DFT results

HSE06 run on BaCu2GeS4 [P3121], neutral vacancy on the Cu sublattice (V_{Cu}), calculated in a cell of 24 atoms (remark: doubtful: the run may have ended in a false, metastable or unconverged electronic or spin state) finished: calculated max. energy gap near EF = 2.385 eV, total magnetization of the cell = 0.000 Bohr magnetons, max. atomic spin moment ms = 0.000 Bohr magnetons [experimental value: undoped BaCu2GeS4 (P3121): band gap 2.47 eV (powder)]
B1WC run on Rb2AgAuH6 [I4/mmm] finished: calculated max. energy gap near EF = 2.976 eV, calculated E_LUMO − E_HOMO = 2.976 eV
HISS run on Sr2MnZnO2S2 [Cm] finished: calculated max. energy gap near EF = 3.839 eV, calculated E_LUMO − E_HOMO = 3.839 eV, max. atomic spin moment ms = 4.109 Bohr magnetons
PBE0 run on CaGa4O7 [C2/c], Ga-site vanadium (site 2 of 2), 1/8 substitution finished: calculated max. energy gap near EF = 3.055 eV, calculated E_LUMO − E_HOMO = 3.055 eV, total magnetization of the cell = 2 Bohr magnetons, max. atomic spin moment ms = 1.556 Bohr magnetons
HSE06+D3(BJ) run on HfZrSn2Se8 [P3m1] finished: calculated max. energy gap near EF = 0.840 eV, calculated E_LUMO − E_HOMO = 0.840 eV
HSE06 run on Cd2HgZn3Se6 [P3m1] finished: calculated max. energy gap near EF = 1.134 eV, calculated E_LUMO − E_HOMO = 1.134 eV
r2SCAN run on SrGe2O5 [P-1], neutral Sr vacancy, 48-atom cell finished: calculated max. energy gap near EF = 2.508 eV, calculated E_LUMO − E_HOMO = 0.520 eV
HSE06 run on Pb3SSeTe [P3m1], Se-site Br (Br_{Se}) (site 2 of 2), 1/6 substitution finished: calculated max. energy gap near EF = 0.926 eV, calculated E_LUMO − E_HOMO = 0.000 eV
HSE06 run on Ga6P5Sb [Cm], Ga-site Pb (Pb_{Ga}) (site 1 of 4), 1/18 substitution (remark: doubtful: the cell isn't fully relaxed) finished: calculated max. energy gap near EF = 0.993 eV, calculated E_LUMO − E_HOMO = 0.000 eV
r2SCAN run on Ga3Al3P2As4 [Pmm2], Ge substituting for Ga (next to 3 As and 1 P), 1 in 6 finished: calculated max. energy gap near EF = 1.173 eV, calculated E_LUMO − E_HOMO = 0.000 eV
HSE06 run on Ba2SrCaTe4 [P2/m], Te-site As (As_{Te}) (next to 3 Ba, 2 Ca and 1 Sr), doped with 6.25% arsenic finished: calculated max. energy gap near EF = 1.113 eV, calculated E_LUMO − E_HOMO = 0.875 eV, total magnetization of the cell = 1 Bohr magnetons, max. atomic spin moment ms = 0.617 Bohr magnetons
HSE06+SOC run on GaP finished: calculated max. energy gap near EF = 2.350 eV, calculated E_LUMO − E_HOMO = 2.350 eV [experimental value: band gap 2.2 eV]
PBE0@PBE run on MgZn2O3 [I-4m2], neutral O vacancy (next to 2 Mg and 2 Zn), 30-atom cell finished: calculated max. energy gap near EF = 3.677 eV, calculated E_LUMO − E_HOMO = 3.677 eV [experimental value: MgZn2O3 (alloy, P63mc): band gap 3.99 eV (film, optical transmission)]
HSE06 run on Be2BO3F [R-3c], O-site Se (Se_{O}), 1/18 substitution finished: calculated max. energy gap near EF = 6.241 eV, calculated E_LUMO − E_HOMO = 6.241 eV
AM05 run on ZnO [Pm-3n], O-site S (S_{O}), 1/12 substitution finished: calculated max. energy gap near EF = 1.255 eV, calculated E_LUMO − E_HOMO = 1.255 eV [experimental value: undoped ZnO (P63mc): band gap 3.37 eV (powder, 10 K, photoluminescence)]
HISS run on ordered W0.5Mo0.5Se2 [P-6m2] finished: calculated max. energy gap near EF = 1.458 eV, calculated E_LUMO − E_HOMO = 1.458 eV [experimental value: W0.5Mo0.5Se2 (monolayer, P63/mmc): optical gap 1.57 eV (monolayer, 300 K, photoluminescence)]
HSE06 run on InAlO3 [R3c] finished: calculated max. energy gap near EF = 4.216 eV, calculated E_LUMO − E_HOMO = 4.216 eV
r2SCAN+SOC run on rhombohedral LaAlO3 [R-3c] finished: calculated max. energy gap near EF = 4.373 eV, calculated E_LUMO − E_HOMO = 4.373 eV [experimental value: band gap 5.6 eV (perovskite)]
HSE06 run on orthorhombic SrHfO3 [Pnma] finished: calculated max. energy gap near EF = 5.852 eV, calculated E_LUMO − E_HOMO = 5.852 eV [experimental value: SrHfO3 (Pnma): band gap 6.1 eV (film, spectroscopic ellipsometry)]
GW (G₀W₀@HSE06) run on Mg2NiO4 [Imma] finished: calculated max. energy gap near EF = 3.021 eV, calculated E_LUMO − E_HOMO = 3.021 eV
optB86b-vdW run on CdHgZn2Te4 [Cm] finished: calculated max. energy gap near EF = 0.321 eV, calculated E_LUMO − E_HOMO = 0.321 eV
PBEsol0 run on Sr2CdO3 [Imm2], neutral Sr on the Cd site (Sr_{Cd}), calculated in a cell of 30 atoms finished: calculated max. energy gap near EF = 3.906 eV, calculated E_LUMO − E_HOMO = 3.906 eV
HSE06 run on BaIn2Te4 [Cccm], Te-site Sb (Sb_{Te}) (site 1 of 2), 1/16 substitution finished: calculated max. energy gap near EF = 0.877 eV, calculated E_LUMO − E_HOMO = 0.877 eV, total magnetization of the cell = 1 Bohr magnetons, max. atomic spin moment ms = 0.422 Bohr magnetons
GW (G₀W₀@HSE06) run on LiAg2SbSe4 [I-4] (remark: doubtful) finished: calculated max. energy gap near EF = 1.280 eV